Computed values

With r2SCAN+rVV10, we obtain for a (001) slab of Ag2TeI4 (No. 87) (remark: perhaps lowered by a distortion) a surface energy of 0.28 J/m2.
Calculations on Al2BeTe4 (No. 82) with DFT (r2SCAN) yield an energy of formation of -0.53 eV/atom.
Calculations on CuSm3GeS7 (No. 173) with r2SCANh yield a density of 5.30 g/cm³ and an energy above competing phases of -49 meV/atom. Experiment gives CuSm3GeS7 (P63) a density of 5.382 g/cm³ (hexagonal, calculated from X-ray cell).
Calculations on LaFe2Ge2 (I4/mmm) with DFT (r2SCAN) yield an energy of formation of -0.44 eV/atom.
Calculations on Ni2K3O4 (No. 63) with r2SCAN+U (remark: the magnetic order is undecided) yield a net moment of 0.11 μB/atom.
With r2SCANh, we obtain for HgSO4 (Pmn21) a calculated band gap of 2.94 eV. Experiment gives it a band gap of 4.13 eV (298 K, UV-Vis-NIR transmittance).
With r2SCAN+rVV10, we obtain for Nb3SBr6Cl (Cm) an energy of formation of -1.26 eV/atom.
Calculations on Hg2Mg5Pr (No. 71) with DFT (r2SCAN) yield a shear modulus of 24 GPa and a Young's modulus of 63 GPa.